Calculated properties

Zr3Sn (P63/mmc) was studied in DFT (r2SCAN), where its average volume per atom equals 22.3 Å³ per atom. Experiment gives Zr3Sn (Pm-3n) a volume of 22.31 Å³/atom (diffraction).

In4Sb (No. 164) was studied in MACE-MPA-0 (machine-learned potential), where its average volume per atom equals 27.6 Å³ per atom.

Within DFT (r2SCAN), Cs3RbK2Bi2 (P3m1) is found to have an average volume per atom of 52.6 Å³ per atom.

Within DFT (LDA), Ag5Pd5Sn2 (No. 47) (1/1 SL) is found to have an average volume per atom of 15.8 Å³ per atom.

Within MEAM (force field), MnCr (Pm-3m) (1 + 1 superlattice) is found to have an average volume per atom of 12.2 Å³ per atom.

Co2HfSiGe (No. 123) (2/2 SL) was studied in BEEF-vdW, where its average volume per atom equals 14.0 Å³ per atom.

MgCdY6Al4 (No. 123) (2/2 SL) was studied in DFT (r2SCAN), where its average volume per atom equals 24.5 Å³ per atom.

AgScS2 (I-42d) was studied in DFT-PBEsol, where its average volume per atom equals 23.2 Å³ per atom.

BaSrNi2S6 (No. 187) (1/1 SL) was studied in r2SCAN+rVV10, where its average volume per atom equals 20.6 Å³ per atom.

MnCo2 (Fd-3m) was studied in MACE-MPA-0 (machine-learned potential), where its average volume per atom equals 12.1 Å³ per atom.

Within DFT (r2SCAN), Sb3Te2 (No. 166) is found to have an average volume per atom of 32.3 Å³ per atom.

Within DFT-PBEsol, cubic Laves phase LaOs2 is found to have an average volume per atom of 18.7 Å³ per atom. Experiment gives it a volume of 19.29 Å³/atom (diffraction).

Na2RhSbSe4 (No. 10) (1/1 SL) was studied in DFT-PBEsol, where its average volume per atom equals 22.6 Å³ per atom.

TiAlB4 (P6/mmm) (2 + 2 superlattice) was studied in DFT-PBEsol, where its average volume per atom equals 8.4 Å³ per atom.

ordered Sr0.5Ca0.5F2 (No. 129) (2/2 SL) was studied in PET-MAD-S 1.6 (machine-learned potential), where its average volume per atom equals 14.8 Å³ per atom.

Within rev-vdW-DF2, AlGaB2N3Sb (No. 160) (1/1 SL) is found to have an average volume per atom of 11.5 Å³ per atom.